Computed values

## ZrCuSi2 (space group P4/nmm), (100) surface, 7.4 Å film
PBEsol results
E_vac − E_F: 4.4 eV

## 2H-tantalum disulfide (space group P63/mmc), two-dimensional (2D) nanosheet, 1 layer
PBE+D3(BJ) results
E_vac − E_F: 5.9 eV
expt.: TaS2 (P63/mmc): work function = 5.6 eV

## NiCoSi2 (space group Pmc21), (010) facet, 17.3 Å film
PBEsol results
E_vac − E_F: 4.2 eV

## SnVS4 (space group P2/m), two-dimensional (2D) nanosheet, 2 layers
LDA results
E_vac − E_F: 6.2 eV